At the DFT-PBEsol level, a slab cut parallel to the (111) plane of Ni (thickness ≈ 12 Å, Cu substituted for the outermost Ni) shows a DOS near EF (about ±0.2 eV) of 1.317 states/eV per atom, a spin polarization ratio near the Fermi energy of -69.44 % and a maximum atom-resolved spin moment of 0.671 Bohr magnetons. According to DFT-PBE, SrRuO3 (Imma, no. 74) has a length of lattice vector a of 5.573 Å, a length of lattice vector b of 7.885 Å and a unit-cell edge length c of 5.667 Å. At the rev-vdW-DF2 level, the point defect Bi_Hf in a sheet of HfTiS2Se2 (16.7% Bi-doped) shows a workfunction of 5.9 eV. In experiments on LaP (Fm-3m), the volume is 27.18 Å³/atom (diffraction). At the MACE-MPA-0 (machine-learned potential) level, rock-salt LaP shows an average volume per atom of 28 A^3/atom. According to DFT-PBE, the point defect F_O (2-fold site) in InVO3 (R32, no. 155) (4.17% F-doped) has a length of lattice vector a of 5.384 Å, a unit-cell edge length c of 14.08 Å, an average bond length at the dopant site (2 nearest neighbors) of 2.136 Å and a relative change in volume per atom of 1.067 %. According to DFT-PBEsol, Ni2GeSi(110) surface (Pmm2, no. 25) (9.0 Å thick film) has a workfunction of 4.8 eV. At the DFT (LDA) level, the (010) surface of In2Ga2AlAs5 (Cm) (8.2 Å film) shows an IP of 5.2 eV. At the DFT-PBEsol level, Sr2HfTiO6(100) surface (I4/m, no. 87) (5.6 Å thick film) shows an IP of 5.4 eV. According to PBE+D3, InGa5Al2Se8 (P3m1, no. 156) (remark: doubtful: it includes the strain energy of another functional's geometry) has a formation enthalpy of -0.6 eV/atom. At the DFT-PBEsol level, NaPb(110) surface (P4/mmm, no. 123) (11.9 Å thick film) shows a surface energy γ of 0.4 J/m2. According to LDA (VWN), a slab cut parallel to the (10-10) plane of TaW2 (~8 Å thick ({211} of the parent cubic lattice), outermost W replaced by Re) has a DOS near EF (about ±0.2 eV) of 0.880 states/eV per atom. As measured, SiO2 (P3121) has a band gap of 8.9 eV (α-quartz). At the HSE06@PBE level, SiO2 (P3121, no. 152) shows a calculated widest band gap in the vicinity of the Fermi level of 7.878 eV and a calculated occupied-unoccupied gap of 7.878 eV. At the DFT-PBE level, the (0001) surface of Sc2O3 (P-3m1) (11.1 Å film) shows an E_vac − E_CBM of 3.2 eV. According to HSE06@PBE, Na3HF2(001) surface (C2/m, no. 12) (6.3 Å thick film) has an E_vac − E_CBM of 0.7 eV. At the MACE-MPA-0 (machine-learned potential) level, MgZn3O4 (Pm-3m, no. 221) shows an excess enthalpy over a mechanical mixture of Fm-3m MgO and Fm-3m ZnO of -5.981 meV per atom. According to DFT-r2SCAN, VWN2(100) surface (Imm2, no. 44) (8.5 Å thick film) (remark: doubtful: it includes the strain energy of another functional's geometry) has a surface energy γ of 2.8 J/m2. At the DFT-PBEsol level, InAlN2(11-20) surface (P3m1, no. 156) (9.9 Å thick film) shows an E_vac − E_CBM of 4.3 eV. At the DFT-PBE level, BaSr3F4Cl4 (I4mm, no. 107) shows an average volume per atom of 21 A^3/atom. At the DFT-PBE level, C substituting for N in ScN (I4/mmm) (under -1% of biaxial strain in the (001) plane, 1 in 16) (remark: doubtful) shows a DOS near EF (about ±0.4 eV) of 0.124 states/eV per atom. At the PBE+U level, a (001) slab of hübnerite (MnWO4) (5.0 Å thick film) shows a magnetization M of 0.8 Bohr magnetons per atom. According to HSE06+D3(BJ), GdInN2(11-20) surface (R-3m, no. 166) (3.5 Å thick film) has an E_vac − E_CBM of 3.0 eV. According to optB88-vdW, the point defect v_In^{0} (site 2 of 2) in Sc2In2GaN5 (R3m, no. 160) (relative to the pure elements, supercell of 30 atoms) (remark: doubtful: it includes the strain energy of another functional's geometry) has a formation energy of 4.0 eV. According to PBEsol+D3(BJ), the point defect Si_Ga in Li2GaPTe (P4/mmm, no. 123) (12.5% Si-doped) (remark: doubtful) has a DOS near EF (about ±0.4 eV) of 0.281 states/eV per atom. As measured, Na2MoO4 (Fd-3m) has a formation enthalpy of -364 kcal/mol, or -2.25 eV/atom (298 K). At the DFT-r2SCAN level, spinel Na2MoO4 shows a formation enthalpy of -2.2 eV/atom. At the DFT-PBE level, In3AlP3As (R3m) shows a length of lattice vector a of 8.327 Å and a unit-cell edge length c of 10.23 Å. According to DFT-PBEsol, the point defect Si_N (next to 4 In, 1 Sc and 1 Y) in YScInN3 (I4mm, no. 107) (1 of 15 replaced) has a substitution energy of 4.1 eV. According to revPBE, IrCoSi2(001) surface (P21, no. 4) (9.2 Å thick film) has a calculated bandgap energy of 0.0 eV. According to DFT-r2SCAN, Na2TaNbO6 (R3, no. 146) (remark: doubtful: it includes the strain energy of another functional's geometry) has a formation enthalpy of -2.8 eV/atom. At the rev-vdW-DF2 level, B27 TiSi(100) surface (12.8 Å thick film) (remark: doubtful: it includes the strain energy of another functional's geometry) shows a surface energy γ of 2.7 J/m2. In the lab, Si (Fd-3m) shows a band gap of 1.12 eV (cubic, 298 K). At the DFT-PBEsol level, c-Si shows a calculated bandgap energy of 0.5 eV. According to DFT-PBE, SnSi3Ge4 (P-4m2) has a length of lattice vector a of 4.061 Å and a unit-cell edge length c of 11.51 Å. At the DFT (LDA) level, Br substituting for Se (next to 3 Ta) in TaWSe2Te2 (P3m1) (under +2% of biaxial strain in the (0001) plane, 1 in 8) (remark: doubtful: it includes the strain energy of another functional's geometry) shows a substitution energy of -0.8 eV.